HfMnSi (Pnma)
functional: GGA-PBE
magnetization M: 0.51 μB per atom

Sc3InAl2N6 (P3m1)
functional: HSEsol
calculated Eg (direct): 2.465 eV

Ca2TiTaO6 (I4/m)
functional: GGA-PBEsol
near-Fermi-level density of states (DOS, window half-width ≈ 0.2 eV): 0.241 states/eV per atom

Fe3CoNi8 (P2/m)
functional: GGA-PBE
shortest bond length from Fe to its first coordination sphere: 2.475 angstrom
maximum distance from Fe to its first-shell neighbors: 2.526 angstrom

CrP (I4/mmm)
functional: HSE
largest local spin magnetic moment μ_spin: 2.845 μ_B

CoPt (Pm-3m)
functional: WC
magnetization M: 1.12 μB per atom
observed: CoPt (tetragonal, P4/mmm): saturation moment per atom = 1.18 μB

BAl3As4 (P-43m)
functional: PET-OMat-S (machine-learned potential)
energy per atom referenced to the Amm2 atomic arrangement: -24.54 meV atom⁻¹

Ta2TiVC4 (C2/m), +1.2% uniaxial deformation along [010]
functional: PW91
near-Fermi-level density of states (DOS, window half-width ≈ 0.2 eV): 0.420 states/eV per atom

GeSi4C5 (R3m)
functional: GGA-PBE
theoretical density: 3.758 g/cm³
mean distance to the closest neighbouring atom: 1.904 angstrom
a-axis length: 3.125 angstrom
length of lattice vector c: 38.40 angstrom
Ge-site bond length averaged over the 4 nearest neighbours: 1.955 angstrom

Pb2SnHgTe4 (Imm2)
functional: MACE-MPA-0 (machine-learned potential)
volume per atom: 33.3 Å³ per atom

MnNiF4 (Cmmm), biaxial ε∥ = +2.25%, (100) plane
functional: GGA-PBEsol
volume per atom: 12.1 Å³ per atom

Ti3NiSi4 (Pm), biaxial ε∥ = -1.5%, (100) plane
functional: GGA-PBEsol
a-axis length: 4.987 angstrom
b-axis length: 3.815 angstrom
length of lattice vector c: 5.810 angstrom
theoretical density: 4.851 g/cm³
mean distance to the closest neighbouring atom: 2.419 angstrom
shortest bond length from Si to its first coordination sphere: 2.259 angstrom

Sn2C3Si3 (P3m1)
functional: MACE-MPA-0 (machine-learned potential)
remark: without LO-TO splitting
maximum zone-center phonon frequency (no LO-TO splitting): 769 1/cm

AuCuHgI4 (P222)
functional: GGA-PBE
bulk modulus B0: 15 GPa

SrTl (Pm-3m), using the SrCd cell parameters
functional: PW91
near-Fermi-level density of states (DOS, window half-width ≈ 0.2 eV): 0.591 states/eV per atom
⟨vF⟩: 7.599 10⁵ m/s

rock-salt vanadium(III) nitride
functional: GGA-PBEsol
near-Fermi-level density of states (DOS, window half-width ≈ 0.2 eV): 0.807 states/eV per atom
⟨vF⟩: 4.434 10⁵ m/s

tetragonal lanthanum oxide chloride, +3% biaxial (001) strain at constant perpendicular cell length
functional: GGA-PBE
E(ε) − E(0): 17.38 meV atom⁻¹
mean in-plane stress σ∥ (positive = tensile): 4.547 GPa

Ca2ZrSnO6 (I4/m)
functional: SevenNet-l3i5 (machine-learned potential)
volume per atom: 13.4 Å³ per atom

Al6PAs3Sb2 (P3m1), +1.6% biaxial strain in the (10-10) plane
functional: GGA-PBE
length of lattice vector c: 20.77 angstrom
theoretical density: 3.555 g/cm³
mean distance to the closest neighbouring atom: 2.515 angstrom
shortest bond length from Al to its first coordination sphere: 2.420 angstrom
maximum distance from Al to its first-shell neighbors: 2.725 angstrom
ε⊥ (normal to the (10-10) plane): -0.941 %

ZrSiO4 (zirconium(IV) silicate) (P21), using the GeSiO4 cell parameters
functional: GGA-PBE
mean distance to the closest neighbouring atom: 1.740 angstrom
Zr-site bond length averaged over the 4 nearest neighbours: 1.971 angstrom

Al3GaN4 (Pm)
functional: GGA-PBE
calculated Eg (direct): 3.387 eV
observed: Al3GaN4 (alloy, P63mc): band gap = 5.2 eV (film, doped, 295 K, photoluminescence)

SbSBr (antimony sulfide bromide) (Pnma), biaxial ε∥ = -1%, (010) plane
functional: PBE+D3(BJ)
maximum distance from Sb to its first-shell neighbors: 2.943 angstrom
ε⊥ (normal to the (010) plane): 0.484 %

Y2Zn17 (R-3m), +1.2% uniaxial strain along [0001]
functional: GGA-PBEsol
a-axis length: 8.792 angstrom
length of lattice vector c: 13.04 angstrom
theoretical density: 7.361 g/cm³
mean distance to the closest neighbouring atom: 2.592 angstrom
shortest bond length from Y to its first coordination sphere: 3.070 angstrom
maximum distance from Y to its first-shell neighbors: 3.401 angstrom
observed: unstrained Y2Zn17 (R-3m): a = 8.971, c = 13.139 Å (single crystal, single-crystal diffraction)

AlBN2 (Pmc21), +2% uniaxial deformation along [100]
functional: HSE06@PBE
calculated Eg (direct): 5.904 eV